Simulation summary

When Zn2STe (11-20) (space group P3m1, trigonal) (thickness t = 8.1 Å) is calculated with DFT (LDA), the calculated energy band gap is 2.0 eV. In experiments on bulk ZnS0.5Te0.5 (alloy), the band gap is 2.36 eV.
When SnPtS4 (tin platinum sulfide) (space group P2/m, monoclinic) is calculated with HSE06@PBE, the calculated energy band gap is 1.3 eV.
We ran HSE06@PBE on SnSiO4 (space group Cmmm, orthorhombic) and found that its calculated energy band gap is 4.0 eV.
When zinc blende ZnO is calculated with GW (G0W0@PBEsol), the calculated energy band gap is 1.6 eV. In the lab, ZnO (F-43m) shows a band gap of 3.27 eV (zinc blende).
We ran HSE06@PBE on Ga4Te2SeS (space group Cm) and found that its calculated energy band gap is 1.1 eV.
We ran HSE06@PBE on GaH3 (space group Fd-3m) and found that its calculated energy band gap is 1.1 eV.
When CuAgO (space group Cmme) is calculated with DFT-PBEsol (remark: doubtful: it relaxed to a cell whose proportions differ from the given one's by over 8%), the calculated energy band gap is 0.3 eV.
We ran SCAN on a (001) film of TaC (about 9 Å thick, with Ti for the outermost Ta) and found that its calculated energy band gap is 0.0 eV.
When FeCoMn2 (space group F-43m) is calculated with DFT-PBEsol, the calculated energy band gap is 0.0 eV.
When a slab model of the (111) surface of Lu-Ga compound LuGa3 (thickness of about 10 Å, with substitution of the outermost Ga by In) is calculated with LDA (VWN), the calculated energy band gap is 0.0 eV.
We ran DFT (LDA) on chalcopyrite CuInSe2 (1 1 0) (space group I-42d, tetragonal) (thickness t = 6.1 Å) and found that its calculated energy band gap is 0.8 eV. Experimentally, bulk CuInSe2 (chalcopyrite, I-42d) has a band gap of 1.0 eV (298 K).
When the (11-20) surface of ScCuTe2 (scandium copper telluride) (space group P3m1, trigonal) (thickness t = 8.5 Å) is calculated with HSE03, the calculated energy band gap is 1.6 eV.
When MgGeAs2 (1 1 0) (space group I-42d, tetragonal) (thickness t = 8.4 Å) is calculated with DFT (LDA), the calculated energy band gap is 0.8 eV.
We ran HSE06@PBE on a sheet of Ge3Si3P4As2 (space group Cm) (2 layers) and found that its calculated energy band gap is 1.6 eV.
When a 2D sheet of Si3H (space group P-3m1, trigonal) (number of layers: 1) is calculated with DFT (LDA), the calculated energy band gap is 0.8 eV.
We ran PBE+D3(BJ) on the (100) surface of orthorhombic Bi2Se3 (space group Pnma) (11.7 Å film) and found that its calculated energy band gap is 1.0 eV. In the lab, bulk Bi2Se3 (tetradymite, R-3m) shows a band gap of 0.27 eV (298 K).
When scheelite-type LuVO4 is calculated with DFT-r2SCAN, the calculated energy band gap is 2.8 eV. Measurements on LuVO4 (I41/amd) find a band gap of 3.8 eV (single crystal).
We ran HSE06@PBE on the (0 1 0) surface of AlGa3As4 (aluminum gallium arsenide) (space group Cm, monoclinic) (thickness t = 4.0 Å) and found that its calculated energy band gap is 2.5 eV. In the lab, Ga0.75Al0.25As (alloy, F-43m) shows a band gap of 1.81 eV (film, 300 K, direct, reflectivity).
When chalcopyrite AgInSe2 (1 1 0) (thickness t = 6.6 Å) is calculated with DFT-PBE, the calculated energy band gap is 1.3 eV. In the lab, bulk AgInSe2 (chalcopyrite, I-42d) shows a band gap of 1.24 eV.
When the (11-20) surface of Si2CGe (space group R3m) (5.3 Å film) is calculated with revPBE, the calculated energy band gap is 0.0 eV.
When a 2D sheet of BiSbSe3 (space group R3m, rhombohedral) (number of layers: 1) is calculated with HSE06+D3(BJ), the calculated energy band gap is 1.2 eV.
We ran HSE06@PBE on a 2D sheet of α-GeSe (4 layers thick) and found that its calculated energy band gap is 1.3 eV. When GeSe (Pnma) is measured, the band gap is 1.26 eV (nanostructure, 4 layers, diffuse reflectance).
We ran DFT-r2SCAN on Hf2ZrC2N (space group P2/m, monoclinic) and found that its calculated energy band gap is 0.0 eV.
When the (110) surface of GeSiO4 (space group C2221) (15.2 Å film) is calculated with DFT-PBE, the calculated energy band gap is 4.1 eV.
When a slab model of the (001) surface of SrH2 (strontium hydride) (thickness of about 14 Å, with substitution of the outermost H by Cl) is calculated with r²SCAN+D4, the calculated energy band gap is 3.7 eV.
We ran HSE06@PBE on MgTa2O6 (space group P42/mnm) and found that its calculated energy band gap is 4.8 eV. As measured, it has an optical gap of 4.28 eV (at an unstated temperature, from the absorption edge in transmission, on a single crystal).
When the (11-20) surface of CaZn2Sb2 (calcium zinc antimonide) (space group P-3m1, trigonal) (thickness t = 9.0 Å) is calculated with DFT-PBE, the calculated energy band gap is 0.7 eV. In experiments on bulk CaZn2Sb2 (P-3m1), the band gap is 0.26 eV (polycrystal, thermal gap from the Seebeck maximum).
When the Y-Rh compound YRh5 (space group P6/mmm, hexagonal) is calculated with rSCAN, the calculated energy band gap is 0.0 eV. As measured, it has a band gap of 0 eV (a metal, no gap).
When a slab model of the (001) surface of MgS (magnesium sulfide) (approximately 10 Å thick) is calculated with HSE06@PBE, the calculated energy band gap is 4.0 eV.
When a sheet of ReSSe (space group P-3m1) (4 layers) is calculated with DFT-PBEsol, the calculated energy band gap is 0.0 eV. When bulk ReSSe (alloy, P-1) is measured, the optical gap is 1.39 eV (exciton peak in optical absorption).
When hexagonal FeTe (11-20) (thickness t = 4.0 Å) is calculated with DFT-r2SCAN, the calculated energy band gap is 0.0 eV.
We ran DFT-PBE on the (0 1 0) surface of diaspore (HAlO2) (thickness t = 5.7 Å) and found that its calculated energy band gap is 4.4 eV.